Simulation summary

Crystal	Space group	System	Functional	Remark	Result	lab value
Ti2Bi	I4/mmm	(100) surface, 6.1 Å film	BEEF-vdW	-	electronic density of states near the Fermi level (within about 0.2 eV) 1.696 states/eV per atom	-
IrCo4Ag3	P3m1	-	PBEsol	-	lowest optical phonon frequency at Γ (imaginary shown as negative) 32.81 cm⁻¹	-
tetragonal TaRu3Al2	P4/mmm	(1 1 0) surface plane, film 6.5 angstroms in thickness	r2SCAN	doubtful	electronic density of states near the Fermi level (within about 0.2 eV) 0.868 states/eV per atom	-
tetragonal SrZn2Ge2	P4/nmm	-	MS-B86bl	-	calculated Eg 0.0 eV	SrZn2Ge2 (I4/mmm): band gap = 0 eV (metallic, no gap)
monoclinic PbHf2ZrO7	P2_1/m	-	AM05	doubtful: it includes the strain energy of another functional's geometry	E_form -3.1 eV atom⁻¹	-
La2Zr3Zn2	-	thin film exposing the (11-20) face, slab thickness of about 8 Å, surface indexed in the ordered cell	HSE12s	-	calculated Eg 0.0 eV	-
monoclinic ordered RbCl0.8I0.2	C2/m	-	r2SCAN	-	cell volume per atom 39 Å3/atom	-
orthorhombic ordered In0.5Al0.5P0.5Sb0.5	Pmc2_1	germanium atom occupying an antimony lattice site, substitution level 1/8	HSE06	-	calculated width of the largest electronic gap close to EF 0.689 eV; calculated energy gap between occupied and unoccupied states 0.000 eV	-
monoclinic Ti3CoAl8	P2/m	neutral cobalt on the titanium site (next to 10 Al and 2 Co), supercell of 24 atoms	r2SCAN	-	electronic density of states near the Fermi level (within about 0.4 eV) 0.494 states/eV per atom	-
orthorhombic Nb4VC2N3	Amm2	neutral vanadium monovacancy, 50-atom supercell, elemental reference states	HSE06	doubtful: it includes the strain energy of another functional's geometry	formation energy 4.8 eV	-
Sr2LaInTe4	P2/m	neutral In-on-Te antisite (next to 2 In, 1 La and 3 Sr), 32-atom cell	HSE06	doubtful	calculated width of the largest electronic gap close to EF 0.394 eV	-
Pd6AuAg	P4/mmm	neutral Pd-on-Ag antisite, 32-atom cell, from the pure elements	r2SCAN+SOC	doubtful: it includes the strain energy of another functional's geometry	formation energy 0.2 eV	-
monoclinic ZrSn3S4Se4	C2/m	-	r2SCAN	-	lattice parameter a 13.08 Å; cell parameter along the b axis 7.508 Å; c lattice constant 7.693 Å	-
La3Au2As4	-	thin film exposing the (010) face, slab thickness of about 8 Å, indexed in the ordered cell, As atoms nearest the surface replaced with Bi	HSE12+SOC	-	calculated Eg 0.0 eV	-
4H-germanium carbide	-	neutral germanium on the carbon site (site 1 of 2), supercell size: 32 atoms, chemical potential limit: C-rich	HSE06	doubtful: it includes the strain energy of another functional's geometry	formation energy 2.6 eV	-
tetragonal Zr3Pt5	P4/mmm	-	r2SCAN+SOC	-	electronic density of states near the Fermi level (within about 0.4 eV) 0.443 states/eV per atom	-